First-principles data

With HSE06, we obtain for the potassium iron neptunium oxide K2FeNpO6 [Fm-3m] a calculated bandgap energy of 2.4 eV.

With GW (G₀W₀@r²SCAN), we obtain for phosphorus (P) [C2/m] a calculated bandgap energy of 4.2 eV. Measurements on P (black phosphorus (orthorhombic), Cmce) find a band gap of 0.33 eV (4.4 K, scanning tunneling spectroscopy).

With r2SCAN, we obtain for Hf2V2O8(SO4) [Cc] a calculated bandgap energy of 3.5 eV.

Calculations on UHTe2 [R3m] with HSE06 yield a calculated bandgap energy of 0.9 eV.